Calculated properties

crystal & symmetry & system & expt. & method & remark & result \\
\hline
SrCaRu2O6 & I-42m & at 12 GPa & - & DFT (LDA) & - & density of electronic states g(E) within roughly 0.2 eV on either side of the Fermi level 0.787 states/eV per atom; spin polarisation of the electronic states near the Fermi level -11.46 %; maximum spin magnetic moment on a single atom 0.583 Bohr magnetons \\
Mg$_2$CdZn$_3$O$_6$ & P3m1, No. 156 & biaxially strained by -2.4% in the (11$\bar{2}$0) plane & - & r²SCAN+D4 & - & harmonic mean of the directional hole effective masses 1.169 m₀ \\
CaCoO3 & Pm-3m & at 12 GPa & - & DFT-PBEsol & - & magnetic moment 0.5 μB per atom \\
Bi$_2$Se$_2$ICl & Pmn2$_1$, No. 31 & - & - & PBE+D3(BJ) & - & V/N 30 A^3/atom \\
CeGa$_2$Al$_2$ & I4/mmm, No. 139 & - & - & DFT-PBE & - & V/N 20 A^3/atom \\
WSe$_2$ (tungsten diselenide) & - & isolated sheet, +2% equibiaxial in-plane strain & - & DFT-PBEsol & - & VBM depth below vacuum 5.2 eV \\
Ga3AlSb4 & P3m1 & - & - & rSCAN & - & calculated band gap E$_g$ 0.4 eV \\
MgZn$_6$Se$_7$ & R3m, No. 160 & biaxially strained by +1.6% in the (0001) plane & - & DFT-PBE & - & ε$_{zz}$ (z normal to the (0001) plane) -0.975 % \\
MoReP2 & P-3m1 & - & - & SevenNet-l3i5 (machine-learned potential) & - & lowest Γ-point phonon frequency excluding acoustic modes (imaginary reported as negative) 100.1 1/cm \\
Sn$_3$GeO$_8$ & C2/m, No. 12 & -2.4% uniaxial deformation along [010] & - & rigid-ion Morse (force field) & - & V/N 11 A^3/atom \\
Fe$_2$CoNi & I4/mmm, No. 139 & - & - & DFT-r2SCAN & doubtful: it includes the strain energy of another functional's geometry & formation enthalpy 0.0 eV/atom \\
GeSi$_2$C$_3$ & P3m1, No. 156 & in the PbSi$_2$C$_3$ lattice & - & DFT-PBEsol & - & modulus of rigidity (Hill average) 137.3 GPa; E$_{VRH}$ 286.0 GPa; C11 310.7 GPa; C12 19.34 GPa; C13 -5.21 GPa \\
PbMnCl$_6$ & Pmma, No. 51 & - & - & DFT-HSE06 & - & maximum spin magnetic moment on a single atom 4.054 Bohr magnetons \\
Ba$_2$TiZrO$_6$ & P4/mmm, No. 123 & +1% uniaxial deformation along [100] & - & PBEsol+U & - & calculated lowest direct bandgap 2.529 eV \\
HfSnO$_4$ & C2/m, No. 12 & in the HfTiO$_4$ lattice & - & DFT-PBE & - & average distance from each atom to its closest neighbor 2.003 Å; mean distance between the tin site and the 6 closest atoms 2.040 Å \\
LuGe$_2$TaO$_6$ & Fm$\bar{3}$m, No. 225 & - & - & mBJ & doubtful & harmonic mean of the directional hole effective masses 1.808 m₀ \\
ZnGaPS & R3m, No. 160 & -1.5% equibiaxial strain in (0001), other strain components zero & - & DFT-PBEsol & - & average distance from each atom to its closest neighbor 2.311 Å; shortest S–X distance (X in the first shell) 2.325 Å; longest S–neighbour distance in the first coordination sphere 2.329 Å \\
wurtzite InSb & P63mc & +1% biaxial strain in the (11-20) plane & unstrained InSb (F-43m): volume = 33.98 Å³/atom (diffraction) & DFT-PBE & - & V/N 37 A^3/atom \\
ScCd$_3$C & Pm$\bar{3}$m, No. 221 & - & - & DFT (LDA) & - & density of electronic states g(E) within roughly 0.2 eV on either side of the Fermi level 0.437 states/eV per atom \\
BAlN$_2$ & Cm, No. 8 & - & - & DFT-PBEsol & - & formation enthalpy -1.1 eV/atom \\
YGaAlN3 & Imm2 & - & - & PET-MAD-S 1.6 (machine-learned potential) & - & lowest Γ-point phonon frequency excluding acoustic modes (imaginary reported as negative) -248.1 1/cm \\
GeSi$_2$N$_4$ & Pm, No. 6 & biaxially strained by +3% in the (001) plane & - & GFN1-xTB (tight binding) & - & harmonic mean of the directional hole effective masses 2.071 m₀; strain energy 19.45 meV atom⁻¹; direction-averaged in-plane stress σ$_{ip}$ (positive for tension) 8.582 GPa \\
PdNiAs & P-62m & +3.6% uniaxial strain along [11-20], other dimensions held & - & DFT-PBE & - & average distance from each atom to its closest neighbor 2.462 Å; shortest Pd–X distance (X in the first shell) 2.555 Å; longest Pd–neighbour distance in the first coordination sphere 3.391 Å \\
rock salt cesium chloride & - & - & volume = 43.24 Å³/atom (diffraction) & DFT-r2SCAN & - & V/N 43 A^3/atom \\